DFT results

Experimentally, unstrained OZn (P63mc) has a band gap of 3.3 eV (298 K). Calculations on B4 OZn ((0001)-plane biaxial strain: +3%) with GW (G0W0 from PBE) yield a theoretical E_g of 2.03 eV.

Calculations on tetragonal O8TiZr3 in I-42m, No. 121 ((001)-plane biaxial strain: +1.5%) with rigid-ion Morse (force field) yield a cell volume per atom of 11.5 Å³ per atom.

With PBE0, we obtain for orthorhombic K2MnS2 in Ibam, No. 72 (at the lattice parameters of Rb2MnS2) a theoretical E_g of 3.32 eV.

With GGA-PBEsol, we obtain for GaAlAs2 in Cm a crystallographic density D_x of 4.485 g cm⁻³, a nearest-neighbor distance averaged over all atoms of 2.453 angstrom, a cell length a of 14.88 angstrom, a lattice parameter b of 4.002 angstrom, a unit-cell edge length c of 9.557 angstrom and a conventional unit cell angle β of 105.8 deg.

Calculations on orthorhombic HfO4Zr in Cmmm, No. 65 with PET-OMat-S (machine-learned potential) yield a cell volume per atom of 12.9 Å³ per atom.

Calculations on monoclinic NbO8ScTaY in P2, No. 3 (-1.2% [001] uniaxial strain) with GGA-PBEsol yield a theoretical E_g of 3.65 eV.

Calculations on monoclinic Ge3N8Si3 in Cc, No. 9 (+3.6% shear, axes [001] and [010]) with SevenNet-l3i5 (machine-learned potential) yield a strain energy of 4.662 meV per atom and a shearing stress of 3.558 GPa.

With MACE-MPA-0 (machine-learned potential), we obtain for trigonal As2Ga2InSb in P3m1, No. 156 ((10-10)-plane biaxial strain: +1%) a cell volume per atom of 28.2 Å³ per atom.

With PW91, we obtain for cubic RuSi2 in Fm-3m, No. 225 a near-Fermi-level density of states (DOS, window half-width ≈ 0.2 eV) of 0.770 states/eV per atom and a mean carrier speed at the Fermi energy of 5.521 10⁵ m/s.

In the lab, CdGa2S4 (I-4) shows a volume of 22.37 Å³/atom (diffraction). Calculations on cadmium thiogallate (CdGa2S4) with GGA-PBE yield a cell volume per atom of 23.5 Å³ per atom.

Calculations on trigonal AsIn2P in P3m1, No. 156 with PBE+D3 yield a cell volume per atom of 27.6 Å³ per atom.

With MACE-MPA-0 (machine-learned potential), we obtain for orthorhombic N2NbTa in Amm2, No. 38 (+0.5% [100] uniaxial strain) a cell volume per atom of 10.9 Å³ per atom.

With GGA-PBEsol, we obtain for In3GaSb4 in R3m a crystallographic density D_x of 5.648 g cm⁻³, a nearest-neighbor distance averaged over all atoms of 2.756 angstrom, a cell length a of 4.540 angstrom, a unit-cell edge length c of 44.53 angstrom and a ⟨d_NN⟩ (Sb site, 4-fold coordination) of 2.782 angstrom.

Calculations on tetragonal CuO2Sn in P4/nmm, No. 129 with rev-vdW-DF2 yield a formation energy per atom of -0.99 eV atom⁻¹.

With PBE+D3(BJ), we obtain for cubic Cu4HN in P-43m, No. 215 ((001)-plane biaxial strain: +2.4%) (remark: without LO-TO splitting) a highest optical phonon frequency at Γ of 1388 1/cm.

With GGA-PBEsol, we obtain for rhombohedral GaInO3 in R3c, No. 161 ((11-20)-plane biaxial strain: -1.6%) a strain energy of 5.390 meV per atom and a mean in-plane stress (negative in compression) of -4.753 GPa.

With GGA-PBEsol, we obtain for tetragonal PdTi2Zn in P4/mmm, No. 123 (remark: without LO-TO splitting) a highest optical phonon frequency at Γ of 255 1/cm.

Calculations on CuO in P42/mmc (-0.75% biaxial strain in the (001) plane) with MACE-MPA-0 (machine-learned potential) yield a strain energy of 0.681 meV per atom and a mean in-plane stress (negative in compression) of -1.308 GPa.

With MACE-MPA-0 (machine-learned potential), we obtain for orthorhombic HfNb3O8 in Immm, No. 71 ((001)-plane biaxial strain: -2.4%) a strain energy of 22.70 meV per atom and a mean in-plane stress (negative in compression) of -13.20 GPa.

Experimentally, WS2 (R3m) has a volume of 17.74 Å³/atom (diffraction). With revTPSS, we obtain for WS2 in I-42d a cell volume per atom of 21.4 Å³ per atom.

Calculations on rhombohedral AgAlSSe in R3m, No. 160 ((0001)-plane biaxial strain: -3%) with revPBE+D3(BJ) yield a minimum optical phonon frequency ω_min at the Γ point (imaginary modes negative) of 19.84 1/cm.

Calculations on BaPbZr2O6 in Pmm2 (-3% biaxial strain in the (001) plane) with vdW-DF yield a strain energy of 20.21 meV per atom and a mean in-plane stress (negative in compression) of -6.205 GPa.

Calculations on cubic AlCr4CuS8 in F-43m, No. 216 ((111)-plane biaxial strain: -1%) with MACE-MPA-0 (machine-learned potential) yield a cell volume per atom of 17.4 Å³ per atom.

When F2Fe (amorphous) is measured, the saturation moment per atom is 1.3 μB (film, approximate; saturated at high field, below 21 K, magnetization). Calculations on rutile F2Fe ((001) biaxial strain, ε_∥ = +2%, ε_⊥ = 0) with GGA-PBE (remark: doubtful: it relaxed to a cell whose proportions differ from the given one's by over 8%) yield a net spin moment of 0.00 μB per atom.

Calculations on vacancy-ordered double perovskite Cl6Cs2Pt (+1% [111] uniaxial strain, lateral dimensions fixed) with LDA yield a directionally averaged hole effective mass (harmonic mean) of 3.268 m0.

With HSE06@PBE, we obtain for a free-standing 2D crystal of HfSe2 an electron affinity (EA) of 4.60 eV.

Experimentally, NZr (Fm-3m) has a bulk modulus of 248 GPa. Calculations on hexagonal NZr in P63/mmc, No. 194 with GGA-PBEsol yield a bulk modulus K of 265 GPa.

With PET-OMAD-S (machine-learned potential), we obtain for orthorhombic Si4Ti2VZr in Pmm2, No. 25 a cell volume per atom of 15.0 Å³ per atom.

With GGA-PBE, we obtain for trigonal Al2FeO6Sc in P-3m1, No. 164 (remark: not the ground state) a largest atomic spin magnetic moment of 3.915 μB.

Experiment gives CSi (6H, P63mc) a hole mass of 1 m_e (p-type, Hall measurements). With GFN1-xTB (tight binding), we obtain for 21R-CSi in R3m, No. 160 (+0.75% [1-100] uniaxial strain) a directionally averaged hole effective mass (harmonic mean) of 0.922 m0.

With r²SCAN, we obtain for monoclinic Co2CsO5Rb3 in C2/c, No. 15 a largest atomic spin magnetic moment of 2.810 μB.

With MACE-MPA-0 (machine-learned potential), we obtain for rhombohedral MoW in R-3m, No. 166 (P = 6 GPa) a cell volume per atom of 16.0 Å³ per atom.